In experiments on InAs (P63mc), a = 4.274, c = 7.025 Å (nanostructure, X-ray diffraction). In experiments on unstrained InAs (F-43m), the density is 5.68 g/cm³ (300 K). With r²SCAN, we obtain for wurtzite InAs ((10-10)-plane biaxial strain: +1.6%) a lattice constant c of 7.197 Å, a density of 5.415 g/cm³, a mean distance to the nearest neighbour of 2.650 Å, a shortest distance from As to its first shell of neighbours of 2.650 Å, a longest distance from As to its first shell of neighbours of 2.680 Å and a strain normal to the (10-10) plane of -1.114 %.

With GGA-PBEsol, we obtain for BaNiTe2O8 (space group R-3) (spins parallel) (remark: doubtful) a lattice constant c of 22.14 Å.

Experimentally, unstrained Y2C (R-3m) has a = 3.625, c = 17.964 Å (diffraction). Calculations on Y2C electride (space group R-3m) (+1.5% biaxial strain in the (10-10) plane) with r²SCAN yield a lattice constant c of 18.64 Å, a density of 4.436 g/cm³, a mean distance to the nearest neighbour of 2.478 Å, a shortest distance from C to its first shell of neighbours of 2.478 Å, a longest distance from C to its first shell of neighbours of 2.505 Å and a strain normal to the (10-10) plane of -0.698 %.

With GGA-PBEsol, we obtain for tetragonal ordered AmOBr0.5Cl0.5 (space group P4mm) ((100)-plane biaxial strain: +1%) a lattice constant c of 7.153 Å, a density of 9.493 g/cm³, a mean distance to the nearest neighbour of 2.562 Å, a shortest distance from Br to its first shell of neighbours of 3.177 Å, a longest distance from Br to its first shell of neighbours of 3.417 Å and a strain normal to the (100) plane of -0.726 %.

With GGA-PBEsol, we obtain for tetragonal FeMnGe2 (space group P4/mmm) ((100)-plane biaxial strain: -2.25%) a lattice constant c of 5.631 Å, a density of 9.121 g/cm³, a mean distance to the nearest neighbour of 2.474 Å, a shortest distance from Mn to its first shell of neighbours of 2.476 Å, a longest distance from Mn to its first shell of neighbours of 2.476 Å and a strain normal to the (100) plane of 2.114 %.

With r²SCAN, we obtain for rhombohedral ordered Ca3Mo0.5W0.5O6 (space group R-3) (uniaxial [11-20] strain of +3%) a lattice constant c of 10.86 Å, a density of 4.190 g/cm³, a mean distance to the nearest neighbour of 2.046 Å, a shortest distance from W to its first shell of neighbours of 1.931 Å, a longest distance from W to its first shell of neighbours of 1.942 Å and a mean transverse strain of -0.915 %.

Calculations on tetragonal Au4CoRu4 (space group I4/mmm) ((100)-plane biaxial strain: -3.6%) with GGA-PBEsol yield a lattice constant c of 3.669 Å, a density of 15.98 g/cm³, a mean distance to the nearest neighbour of 2.604 Å, a shortest distance from Co to its first shell of neighbours of 2.687 Å, a longest distance from Co to its first shell of neighbours of 3.125 Å and a strain normal to the (100) plane of 5.415 %.

With r²SCAN, we obtain for tetragonal PdTa (space group P4/nmm) (uniaxial [100] strain of -2%) a lattice constant c of 6.101 Å, a density of 14.55 g/cm³, a mean distance to the nearest neighbour of 2.694 Å, a shortest distance from Ta to its first shell of neighbours of 2.694 Å, a longest distance from Ta to its first shell of neighbours of 3.333 Å and a mean transverse strain of 0.863 %.

Calculations on orthorhombic SeO2 (space group Pmc21) ((010)-plane biaxial strain: -1%) with HSE06+D3 (remark: doubtful: two programs disagree under rev-vdW-DF2) yield a lattice constant c of 7.725 Å.

Calculations on rhombohedral CuLi4Br5 (space group R3m) (uniaxial [11-20] strain of +2%) with HSE06 yield a lattice constant c of 50.26 Å, a density of 3.280 g/cm³, a mean distance to the nearest neighbour of 2.518 Å, a shortest distance from Cu to its first shell of neighbours of 2.489 Å, a longest distance from Cu to its first shell of neighbours of 2.511 Å and a mean transverse strain of -0.715 %.

With GGA-PBEsol, we obtain for hexagonal PdFeS2 (space group P-6m2) (remark: doubtful) a lattice constant c of 7.269 Å.

As measured, unstrained Cu2Al3 (P-3m1) has a = 4.106, c = 5.094 Å (powder). With r²SCAN, we obtain for Cu2Al3 (space group P-3m1) (+1.6% biaxial strain in the (10-10) plane) a lattice constant c of 5.070 Å, a density of 4.659 g/cm³, a mean distance to the nearest neighbour of 2.486 Å, a shortest distance from Cu to its first shell of neighbours of 2.481 Å, a longest distance from Cu to its first shell of neighbours of 2.915 Å and a strain normal to the (10-10) plane of -1.030 %.

With r²SCAN, we obtain for tetragonal AlCu4Sc5 (space group P4/mmm) (uniaxial [100] strain of +3%) a lattice constant c of 16.44 Å, a density of 4.774 g/cm³, a mean distance to the nearest neighbour of 2.815 Å, a shortest distance from Cu to its first shell of neighbours of 2.784 Å, a longest distance from Cu to its first shell of neighbours of 2.840 Å and a mean transverse strain of -1.066 %.

Calculations on tetragonal ordered Al2Sn0.5Ge0.5Te (space group I-4) (uniaxial [110] strain of -2.4%) with HSE06 yield a lattice constant c of 12.39 Å, a density of 4.091 g/cm³, a mean distance to the nearest neighbour of 2.545 Å, a shortest distance from Ge to its first shell of neighbours of 2.454 Å, a longest distance from Ge to its first shell of neighbours of 2.467 Å and a mean transverse strain of 0.565 %.

In experiments on C12H32N2O9 (C2), a = 10.073, b = 7.394, c = 12.194 Å (120 K, X-ray diffraction, on the paper's own axes). With rVV10, we obtain for monoclinic C12H32N2O9 (space group C2) (remark: doubtful) a lattice constant c of 11.74 Å.

Calculations on rhombohedral SnIn2MnO6 (space group R3) ((10-10)-plane biaxial strain: -1.5%) with r²SCAN yield a lattice constant c of 14.27 Å, a density of 6.784 g/cm³, a mean distance to the nearest neighbour of 2.077 Å, a shortest distance from Mn to its first shell of neighbours of 2.083 Å, a longest distance from Mn to its first shell of neighbours of 2.345 Å and a strain normal to the (10-10) plane of 1.437 %.

With r²SCAN, we obtain for tetragonal ordered Mg0.25Zn0.75Pt (space group I4/mmm) ((100)-plane biaxial strain: -2.4%) a lattice constant c of 13.66 Å, a density of 14.69 g/cm³, a mean distance to the nearest neighbour of 2.606 Å, a shortest distance from Zn to its first shell of neighbours of 2.593 Å, a longest distance from Zn to its first shell of neighbours of 2.880 Å and a strain normal to the (100) plane of 2.662 %.

Calculations on tetragonal Co8Fe2WNb (space group P-4m2) ((100)-plane biaxial strain: +1.5%) with GGA-PBEsol yield a lattice constant c of 13.19 Å, a density of 10.26 g/cm³, a mean distance to the nearest neighbour of 2.406 Å, a shortest distance from Co to its first shell of neighbours of 2.234 Å, a longest distance from Co to its first shell of neighbours of 2.374 Å and a strain normal to the (100) plane of -1.195 %.

With GGA-PBEsol, we obtain for triclinic CuAu2SbO4 (space group P1) (remark: doubtful) a lattice constant c of 5.664 Å.

With r²SCAN, we obtain for tetragonal ordered W0.75Mo0.25O3 (space group I4mm) (uniaxial [100] strain of -2.4%) a lattice constant c of 8.099 Å, a density of 6.273 g/cm³, a mean distance to the nearest neighbour of 1.807 Å, a shortest distance from Mo to its first shell of neighbours of 1.714 Å, a longest distance from Mo to its first shell of neighbours of 1.900 Å and a mean transverse strain of 0.684 %.

With HSE06+D3, we obtain for O1-NiO2 (uniaxial [1-100] strain of -1.6%) (remark: doubtful: two programs disagree under rVV10) a lattice constant c of 4.614 Å.

Calculations on Ba4BiO6 (space group R-3c) (-2.4% biaxial strain in the (10-10) plane) with r²SCAN yield a lattice constant c of 12.66 Å, a density of 6.922 g/cm³, a mean distance to the nearest neighbour of 2.424 Å, a shortest distance from O to its first shell of neighbours of 2.265 Å, a longest distance from O to its first shell of neighbours of 2.280 Å and a strain normal to the (10-10) plane of 2.335 %.

When unstrained PtTe2 (CdI2 type (C6), P-3m1) is measured, a = 4.02, c = 5.21 Å. Calculations on 1T-PtTe2 ((0001)-plane biaxial strain: +1%) with r²SCAN (remark: doubtful) yield a lattice constant c of 5.387 Å.

With r²SCAN, we obtain for rhombohedral Au4B (space group R-3m) ((0001)-plane biaxial strain: -1.6%) (remark: doubtful) a lattice constant c of 15.68 Å.

With r²SCAN, we obtain for tetragonal CaP2O4 (space group I4/mmm) (remark: doubtful: two programs disagree under PBEsol) a lattice constant c of 18.09 Å.

With r²SCAN, we obtain for rhombohedral Al4Pt2Ti (space group R-3m) ((11-20)-plane biaxial strain: -1.5%) a lattice constant c of 20.57 Å, a density of 8.350 g/cm³, a mean distance to the nearest neighbour of 2.530 Å, a shortest distance from Ti to its first shell of neighbours of 2.698 Å, a longest distance from Ti to its first shell of neighbours of 2.999 Å and a strain normal to the (11-20) plane of 1.553 %.

Calculations on rhombohedral IrBaF6 (space group R-3m) (uniaxial [11-20] strain of -3%) with r²SCAN yield a lattice constant c of 7.302 Å, a density of 6.322 g/cm³, a mean distance to the nearest neighbour of 2.047 Å, a shortest distance from Ir to its first shell of neighbours of 1.940 Å, a longest distance from Ir to its first shell of neighbours of 1.958 Å and a mean transverse strain of 1.139 %.

With r²SCAN, we obtain for Tl5AuO2Se (space group P4/mmm) (remark: doubtful: two programs disagree under PBEsol) a lattice constant c of 9.356 Å.

With GGA-PBEsol, we obtain for trigonal TiCuInCl6 (space group P312) (remark: doubtful) a lattice constant c of 6.514 Å.

With r²SCAN, we obtain for MgScAl6 (space group P4/mmm) (remark: doubtful: the k-mesh, or the interpolation on it, may be too coarse) a lattice constant c of 4.094 Å, a shortest distance from Mg to its first shell of neighbours of 2.889 Å and a longest distance from Mg to its first shell of neighbours of 2.897 Å.

With r²SCAN, we obtain for MgPdAu6 (space group I4/mmm) a lattice constant c of 16.70 Å, a density of 15.97 g/cm³, a mean distance to the nearest neighbour of 2.850 Å, a shortest distance from Pd to its first shell of neighbours of 2.846 Å and a longest distance from Pd to its first shell of neighbours of 2.859 Å.

When unstrained ZrS (tetragonal, P4/nmm) is measured, a = 3.55, c = 6.31 Å. With r²SCAN, we obtain for ZrS (space group P4/nmm) (+1% uniaxial strain along [100]) a lattice constant c of 5.555 Å, a density of 5.676 g/cm³, a mean distance to the nearest neighbour of 2.625 Å, a shortest distance from Zr to its first shell of neighbours of 2.625 Å, a longest distance from Zr to its first shell of neighbours of 2.868 Å and a mean transverse strain of -0.402 %.